compound & space group & system & theory & remark & calculated band gap [eV] & measured \\
\hline
BiN2F5 & Immm, orthorhombic & sheared by +3.6% between the [010] and [100] axes & HSE06+D3(BJ) & - & 4.68 & - \\
Sn2Ge3S2Se3 & R3m, rhombohedral & -2.25% uniaxial deformation along [0001] & r2SCAN+rVV10 & - & 0.30 & - \\
BaSr3Cu4Sb4 & C2/m & - & HSE06 hybrid DFT & doubtful & 0.44 & - \\
CdSn2I6 & C2/m & -1% uniaxial strain along [100] & HISS & - & 2.44 & - \\
Ni4NbWAl6 & C2/m, monoclinic & lattice parameters set to Ti4NbWAl6 values & HSE06 hybrid DFT & - & 0.00 & - \\
MgZrN2 & R-3m & -3% biaxial strain in the (0001) plane & PBEsol0 & - & 2.36 & - \\
CoI3 & R-3, rhombohedral & 6 GPa & OFR2 & - & 0.41 & - \\
PtSnSeS2 & C2/m, monoclinic & biaxially strained by -0.75% in the (010) plane & HISS & - & 2.33 & - \\
GdSnAl3 & I4mm, tetragonal & lattice parameters set to GdGaAl3 values & HSE03 & - & 0.00 & - \\
Ga4AlN4As & I-4m2 & at 20 GPa & DFT (PBEsol) & - & 0.00 & - \\
LaPdP & I41md & - & PBEsol+SOC & - & 0.00 & - \\
2H-WS2 & P63/mmc, hexagonal & +2% uniaxial deformation along [1-100] & optB86b-vdW & - & 0.97 & unstrained WS2 (2H, P63/mmc): band gap 1.35 eV \\
LaAlSeS & Pm, monoclinic & biaxially strained by -0.8% in the (001) plane & HSE06 hybrid DFT & - & 0.67 & - \\
CdZnO2 & C222, orthorhombic & - & HISS & - & 2.28 & - \\
Li4Sr3SnSiN6 & Cm, monoclinic & - & DFT-LDA & - & 1.90 & - \\
BeZn3S4 & P-43m, cubic & +0.8% uniaxial deformation along [001] & HSEsol & - & 3.86 & - \\
InGa3P2Sb2 & P3m1, trigonal & biaxially strained by +3% in the (0001) plane & HSE06 hybrid DFT & - & 0.00 & - \\
Sr2SnPbSi & Pm & +2.4% biaxial strain in the (010) plane & HSE12s & - & 0.00 & - \\
Pt2CuAl5 & Pm, monoclinic & - & r2SCAN meta-GGA & - & 0.00 & - \\
WSTe & R3m, rhombohedral & 1.5 GPa & DFT-LDA & - & 0.43 & - \\
Pb4S3O & Pm, monoclinic & - & HSE06 hybrid DFT & - & 0.62 & - \\
CaAl2Se4 & Cccm, orthorhombic & - & HSE06 hybrid DFT & - & 3.90 & - \\
Zr2TiS2Se4 & P-3m1, trigonal & - & HSE12s & - & 0.59 & - \\
InSbGeTe4 & R3m, rhombohedral & biaxially strained by +1% in the (0001) plane & SCAN & - & 0.20 & - \\
K2ThCl4IBr & Cm, monoclinic & - & DD-PBE0 & - & 7.17 & - \\
Hg2Zn3S5 & R3m, rhombohedral & uniaxially strained by +2% along [11-20], zero transverse strain & HSE06 hybrid DFT & - & 1.52 & - \\
Cr6O & P-31m, trigonal & - & HSE06 hybrid DFT & - & 0.00 & - \\
InGaS2 & I4/mcm & on the lattice of InAlS2 & r2SCAN meta-GGA & - & 0.00 & - \\
Al2MoNi & Cmmm, orthorhombic & - & r2SCAN meta-GGA & - & 0.00 & - \\
KBe4As3 & P4/mmm, tetragonal & - & HSE06 hybrid DFT & - & 1.04 & - \\
MgZn2O3 & I-4m2, tetragonal & 4 GPa & SCAN & - & 1.95 & MgZn2O3 (alloy, P63mc): band gap 3.99 eV (film, optical transmission) \\
orthorhombic CsPbBr3 & Pnma & -1.6% uniaxial strain along [010] & LAK & - & 3.53 & - \\